{"formula": "Mg2Ge2P3Bi", "sg": "C2", "xc": "r2SCAN+SOC", "average volume per atom [A^3/atom]": 24.5}
{"formula": "GaSBr", "sg": "Pmn21", "xc": "BEEF-vdW", "average volume per atom [A^3/atom]": 28.6}
{"formula": "Hf2ZrNb6Mo3", "sg": "Cmmm", "xc": "r²SCAN", "average volume per atom [A^3/atom]": 18.4}
{"formula": "zinc-blende SrO", "sg": "F-43m", "xc": "AFQMC", "average volume per atom [A^3/atom]": 21.7, "measured": "SrO (Fm-3m): volume 17.18 Å³/atom (diffraction)"}
{"formula": "AuCuIn4", "sg": "P4/mmm", "case": "ε_biax = +0.5% in the (110) plane", "xc": "PBEsol", "average volume per atom [A^3/atom]": 22.0}
{"formula": "BaCO3", "sg": "R3m", "xc": "HSEsol", "average volume per atom [A^3/atom]": 14.6, "measured": "BaCO3 (Pnma): volume 15.22 Å³/atom (diffraction)"}
{"formula": "Zr3Pt3Ge2C", "sg": "I-4m2", "xc": "r2SCAN+rVV10", "average volume per atom [A^3/atom]": 18.5}
{"formula": "Rb2TiBr4Cl2", "sg": "I4/mmm", "xc": "PET-OMAD-S (machine-learned potential)", "average volume per atom [A^3/atom]": 30.0}
{"formula": "ordered Cd0.5Hg0.5S", "sg": "Cm", "xc": "PBEsol", "average volume per atom [A^3/atom]": 25.0}
{"formula": "Cd2Pd3Si", "sg": "R-3m", "xc": "PET-MAD-S 1.6 (machine-learned potential)", "average volume per atom [A^3/atom]": 16.5}
{"formula": "ordered WS1.25Se0.75", "sg": "Pm", "xc": "BEEF-vdW", "remark": "doubtful: it relaxed to a cell whose proportions differ from the given one's by over 8%", "average volume per atom [A^3/atom]": 21.6}
{"formula": "CrTiSi3C5", "sg": "P3m1", "xc": "CHGNet 0.3.0 (machine-learned potential)", "average volume per atom [A^3/atom]": 10.9}
{"formula": "ordered W0.8Mo0.2", "sg": "Fmmm", "case": "+2.4% uniaxial deformation along [010]", "xc": "r²SCAN", "average volume per atom [A^3/atom]": 16.0}
{"formula": "LiCa4Al3N6", "sg": "Im-3m", "xc": "PBEsol", "average volume per atom [A^3/atom]": 15.5}
{"formula": "AgAsCO", "sg": "P21/m", "xc": "HSE06+D3(BJ)", "average volume per atom [A^3/atom]": 20.4}
{"formula": "AgAlS2", "sg": "P-4m2", "case": "at 1.5 GPa", "xc": "rev-vdW-DF2", "average volume per atom [A^3/atom]": 20.9, "measured": "AgAlS2 (P3m1) at ambient pressure: volume 18.14 Å³/atom (diffraction)"}
{"formula": "Ag4AuSn", "sg": "C2", "case": "-1.2% uniaxial deformation along [001]", "xc": "PET-MAD-S 1.6 (machine-learned potential)", "average volume per atom [A^3/atom]": 18.3}
{"formula": "Cd4SnSe5", "sg": "Imm2", "xc": "HSE06", "average volume per atom [A^3/atom]": 30.7}
{"formula": "ordered AlP0.75Sb0.25", "sg": "R3m", "xc": "PBEsol", "average volume per atom [A^3/atom]": 22.4}
{"formula": "TiZn5Sb", "sg": "P4/mmm", "xc": "PET-OMat-S (machine-learned potential)", "average volume per atom [A^3/atom]": 17.9}
{"formula": "RhNi3Al4", "sg": "Im-3m", "xc": "LAK", "average volume per atom [A^3/atom]": 12.5}
{"formula": "LaH2Br", "sg": "R-3m", "xc": "SCAN+rVV10", "average volume per atom [A^3/atom]": 18.6}
{"formula": "AuAt", "sg": "F-43m", "xc": "r²SCAN", "average volume per atom [A^3/atom]": 36.7}
{"formula": "ordered Ge0.5Si3.5C", "sg": "R3m", "case": "ε_biax = -2% in the (0001) plane", "xc": "HSE03", "average volume per atom [A^3/atom]": 15.8}